Calculated properties

HSE gives ordered InSe₀.₅S₀.₅ [Pmma] a computed least direct gap of 1.80 eV.
HSE predicts that CaMgO₆Sn₂ [R3] has a computed least direct gap of 4.14 eV.
HSE predicts that NaNbO2 [P63/mmc] has a computed least direct gap of 2.41 eV.
HSE gives BiCl₃ [Cmcm] a computed least direct gap of 3.88 eV.
HSE06+D3 predicts that zinc-blende HgS has a computed least direct gap of 0.43 eV, a density of 7.75 g/cm³ and an energy above competing phases of 9 meV/atom. As measured, it has a density of 7.712 g/cm³ (sphalerite, 298 K, X-ray density). As measured, HgS (F-43m) has an optical gap of 0.54 eV (film, absorption edge from transmission and reflection).
HSE predicts that half-Heusler YPdBi [F-43m] has a computed least direct gap of 0.42 eV. Measurements on YPdBi (F-43m) find a band gap of 0.1 eV (4.6 K, scanning tunnelling spectroscopy).
HSE gives KBr2Cl [P2/m] a computed least direct gap of 2.77 eV.
r2SCAN+rVV10 predicts that Cl₇Li₃Pb₂ [C2/m] has a computed least direct gap of 4.41 eV.
HSE predicts that CsYS2 [R-3m] has a computed least direct gap of 3.71 eV.
HSE gives BaPb₃S₅Sn [R3m] a computed least direct gap of 1.11 eV.
HSE predicts that β-KTe has a computed least direct gap of 1.45 eV.
HSE gives half-Heusler TiIrSb [F-43m] a computed least direct gap of 2.56 eV and a computed band gap with spin-orbit coupling of 1.60 eV. As measured, TiIrSb (F-43m) has a smallest direct gap of 2.4 eV (powder, diffuse reflectance) and an optical gap of 2.4 eV (diffuse reflectance).
HSE gives stannite Cu₂SiTe₄Zn a computed least direct gap of 1.11 eV. Experimentally, it has a band gap of 1.47 eV (tetragonal).
r2SCAN+rVV10 predicts that AsITe₄ [P3m1] has a computed least direct gap of 0.74 eV.
r2SCAN+rVV10 gives Ag₂F₈InRh [P-1] a computed least direct gap of 1.57 eV.
HSE gives AsIn₃Te₃ [Pmm2] a computed least direct gap of 0.50 eV, a density of 5.52 g/cm³ and an energy above competing phases of 7 meV/atom.
HSE06+D3 gives stibioclaudetite (AsO₃Sb) a computed least direct gap of 4.56 eV, a computed band gap with spin-orbit coupling of 4.43 eV, a density of 5.24 g/cm³ and an energy above competing phases of -13 meV/atom.
HSE predicts that B₂O₆Tl₂Zr [R-3m] has a computed least direct gap of 4.81 eV.
HSE gives I₂La₂O₄Si [P2₁/c] a computed least direct gap of 4.57 eV.
HSE gives As₆Mg₇Sr₂ [R-3] a computed least direct gap of 1.98 eV.
r²SCAN gives Ga₂S₄Sr [I-4] a computed least direct gap of 3.42 eV.
HSE gives CuNbCl6 [P1] a computed least direct gap of 2.01 eV.
HSE predicts that As₂BaHfO₈ [C2/m] has a computed least direct gap of 6.16 eV.
HSE predicts that Te₂W [P-6m2] has a computed least direct gap of 1.43 eV.